Simulation summary

Calculations on BeH2 in P42/mnm with HSEsol yield a calculated smallest direct gap of 5.490 eV.
Calculations on InSc2N3 in P3m1 with LDA yield a calculated smallest direct gap of 1.807 eV.
Calculations on trigonal CdBeSSe in P3m1 with GGA-PBE yield a calculated smallest direct gap of 1.946 eV.
With HSE03, we obtain for cubic LuPtSb in F-43m (on the lattice of LuNiSb) a calculated smallest direct gap of 1.669 eV.
Experiment gives unstrained ZnS (sphalerite, F-43m) a band gap of 3.6 eV. Calculations on zinc-blende ZnS in F-43m (+2.4% biaxial strain in the (001) plane, other dimensions held) with r²SCAN+D3(BJ) yield a calculated smallest direct gap of 2.508 eV.
Calculations on trigonal SrMg2Sb2 in P-3m1 (+1% biaxial strain in the (0001) plane) with r²SCAN yield a calculated smallest direct gap of 1.918 eV.
In experiments on unstrained KF (Fm-3m), the band gap is 10.9 eV. Calculations on KF in Fm-3m (+3% biaxial strain in the (001) plane, other dimensions held) with WC yield a calculated smallest direct gap of 5.958 eV.
Calculations on trigonal AlBN2 in P3m1 (+1.2% biaxial strain in the (10-10) plane) with HSE yield a calculated smallest direct gap of 6.236 eV.
Measurements on CdTe (F-43m) find a band gap of 1.44 eV (β, 300 K). Calculations on cadmium telluride with B3LYP yield a calculated smallest direct gap of 1.860 eV.
With rSCAN, we obtain for rhombohedral calcium metasilicate in R-3c a calculated smallest direct gap of 4.472 eV.
With HSE06@PBE, we obtain for trigonal MgCdTe2 in P3m1 a calculated smallest direct gap of 2.111 eV.
Calculations on α-Zr2N2S (at 8 GPa) with WC yield a calculated smallest direct gap of 1.583 eV.